How well do first-principles methods describe C6H7N3OS (P21/c)?

Volume
- calculated, r²SCAN+D3(BJ)-ATM: 10.41 Å³/atom
- calculated, rVV10: 10.29 Å³/atom
- calculated, DFT (LDA): 9.632 Å³/atom
- calculated, PET-OMAD-S+D3(BJ) (machine-learned potential): 10.09 Å³/atom
- calculated, r²SCAN+D3(BJ): 10.3 Å³/atom
- calculated, HSE06+D3: 10.57 Å³/atom
- expt.: 10.95 Å³/atom (293 K, diffraction)
- expt.: 10.88 Å³/atom (293 K, diffraction)